DFT results

- pyrite iron(II) disulfide: r²SCAN+D3 (remark: of the electrons alone, at long wavelengths) refractive index n 3.89, optical anisotropy Δn 0.000 [expt.: refractive index 2.6 (at 550 nm)]
- 1T-ZrS2 (P-3m1): r²SCANh (remark: of the electrons alone, at long wavelengths) refractive index n 2.62, optical anisotropy Δn 0.829 [expt.: refractive index 3.14 (at 589 nm, middle principal value)]
- Ba3Sr2Ti5O15 (C2/m): B3LYP (remark: of the electrons alone, at long wavelengths) refractive index n 2.33, optical anisotropy Δn 0.00341 [expt.: Ba0.6Sr0.4TiO3 (alloy, Pm-3m): refractive index 2.25 (film, at 800 nm, Mn-doped)]
- cubic double perovskite barium magnesium tungstate: BLYP (remark: of the electrons alone, at long wavelengths) refractive index n 2.09, optical anisotropy Δn 0.000
- orthorhombic lithium copper vanadate: HSE06 (remark: of the electrons alone, at long wavelengths) refractive index n 2.03, optical anisotropy Δn 0.217
- orthorhombic germanium monosulfide, r2SCAN+rVV10 optimized structure: r²SCAN+rVV10 with independent particles and G0W0's gap (remark: at long wavelengths) refractive index n 3.17, optical anisotropy Δn 0.0637 [expt.: refractive index 3.48 (at 589 nm)]
- B1 barium oxide, using the r²SCAN-relaxed structure: r²SCAN with independent particles and G0W0's gap, at 589 nm refractive index n 1.92, optical anisotropy Δn 0.000 [expt.: refractive index 1.98 (at 589.3 nm, 293 K)]
- anglesite (lead(II) sulfate) (#62), at the r2SCAN+D4 geometry: r2SCAN (remark: of the electrons alone, at long wavelengths) refractive index n 1.88, optical anisotropy Δn 0.0179 [expt.: refractive index 1.88 (anglesite, at 589 nm, birefringent), size of the birefringence 0.017 (anglesite, single crystal, at 589 nm)]
- SmAlO₃ (samarium aluminate) (#62): revPBE (remark: of the electrons alone, at long wavelengths) refractive index n 2.08, optical anisotropy Δn 0.0405
- trirutile-type magnesium tantalate: RPBE (remark: of the electrons alone, at long wavelengths) refractive index n 2.24, optical anisotropy Δn 0.0979 [expt.: refractive index 2.18 (along c, direct focusing in a polarizing microscope)]
- Li2MoO4 (R-3): HSEsol (remark: of the electrons alone, at long wavelengths) refractive index n 1.65, optical anisotropy Δn 0.00515
- alpha-SnSe (Pnma): r²SCAN0 (remark: of the electrons alone, at long wavelengths) refractive index n 3.31, optical anisotropy Δn 0.196 [expt.: refractive index 3.595 (extrapolated to infinite wavelength)]
- scheelite-type barium molybdate (#88): PBE+U (remark: of the electrons alone, at long wavelengths) refractive index n 1.87, optical anisotropy Δn 0.0102
- ZrTe₃O₈ (#206): r2SCAN (remark: of the electrons alone, at long wavelengths) refractive index n 2.09, optical anisotropy Δn 0.000
- rhombohedral boron carbide: BLYP (remark: of the electrons alone, at long wavelengths) refractive index n 2.82, optical anisotropy Δn 0.301 [expt.: refractive index 3.19 (at 18500 nm)]
- rock-salt lithium bromide (#225), using the r²SCAN-relaxed structure: r²SCAN with independent particles and r²SCAN's gap, at 589 nm refractive index n 1.88, optical anisotropy Δn 0.000 [expt.: refractive index 1.784 (at 589 nm, 298 K)]